At the GGA-PBEsol level, Sr2CrReO6 (Fm-3m) (-3.6% biaxial strain in the (111) plane) (remark: doubtful) shows a magnetic moment of 0.10 Bohr magnetons per atom. Measurements on Sr2CrReO6 (Fm-3m) find a saturation moment per atom of 0.129 μB (film, magnetometry).